Computed values

| formula | symmetry | case | method | result | experimental value |
|---|---|---|---|---|---|
| PbCuO2 | P4/nmm | - | hybrid DFT (HSE06) | computed band-gap energy 0.5 eV | - |
| CuAlF6 | P21/c | - | DFT (PBE) | computed band-gap energy 1.0 eV | - |
| Ca2BN2(N3) | C2/m | - | hybrid DFT (HSE06) | computed band-gap energy 3.9 eV | - |
| ScCu4Sn | F-43m | - | DFT (r2SCAN) | density ρ 7.95 g/cm³; E_compound − E_competing phases 98 meV/atom; cohesive energy per atom 4.02 eV atom⁻¹; N(EF) 0.64 per eV per atom | - |
| Ta2Ir7B | Cm | - | DFT (PBE) | density ρ 20.01 g/cm³; E_compound − E_competing phases 23 meV/atom; cohesive energy per atom 7.96 eV atom⁻¹; N(EF) 0.37 per eV per atom | - |
| KNaCuAs | Pmma | - | DFT (r2SCAN) | formation energy from the elements -0.4 eV atom⁻¹ | - |
| Rb2Li2SiO4 | P-1 | - | DFT (r2SCAN) | density ρ 3.60 g/cm³; E_compound − E_competing phases -18 meV/atom; cohesive energy per atom 4.69 eV atom⁻¹ | - |
| RbKCu2F6 | P4/m | - | DFT (r2SCAN) | density ρ 4.43 g/cm³; E_compound − E_competing phases 0 meV/atom; cohesive energy per atom 3.85 eV atom⁻¹ | - |
| SiP2O7 | P63/m | - | hybrid DFT (HSE06) | computed minimum direct band gap 8.19 eV | - |
| EuPdIn | Pnma | - | DFT (PBE) | total magnetic moment per atom 0.0 μ_B/atom | - |
| AlV2O4 | I41md | - | r2SCAN+U | atomic volume 10 A^3/atom | AlV2O4 (Fd-3m): volume 9.82 Å³/atom (diffraction) |
| SrSbF5 | Pbcm | - | DFT (r2SCAN) | total magnetic moment per atom 0.0 μ_B/atom | - |
| La2In2I | P63/mmc | - | DFT (PBE) | atomic volume 33 A^3/atom | - |
| SrSc2ThO6 | I-42m | - | DFT (r2SCAN) | total magnetic moment per atom 0.0 μ_B/atom | - |
| NaF2 | I4/mmm | - | DFT (PBE) | formation energy from the elements -1.8 eV atom⁻¹ | - |
| Cu2FeCrS4 | I-4 | - | DFT (r2SCAN) | atomic volume 18 A^3/atom | - |
| Tl2AgCuTe4 | I-4 | - | DFT (r2SCAN) | density ρ 6.79 g/cm³; E_compound − E_competing phases 27 meV/atom; cohesive energy per atom 2.67 eV atom⁻¹; N(EF) 0.031 per eV per atom | - |
| K2BaMgSb2 | Pmc21 | - | hybrid DFT (HSE06) | total magnetic moment per atom 0.0 μ_B/atom | - |
| Ti2SnSb | P-6m2 | - | DFT (r2SCAN) | bulk modulus K 93 GPa | - |
| NiMo2O6 | P42/mnm | - | r2SCAN+U | total magnetic moment per atom 0.0 μ_B/atom | - |
| NaNi2O4 | R-3m | - | r2SCAN+rVV10 | atomic volume 11 A^3/atom | - |
| Ni3B4 | Immm | - | DFT (r2SCAN) | total magnetic moment per atom 0.1 μ_B/atom | - |
| AgBi2O2I3 | P4/nmm | gap: HSE06, wavelength: 589, thickness: 500 | r2SCAN+rVV10 | computed EP at the smallest direct gap 0.15 eV | - |
| Li4Mn2P3 | C222 | - | DFT (r2SCAN) | atomic volume 16 A^3/atom | - |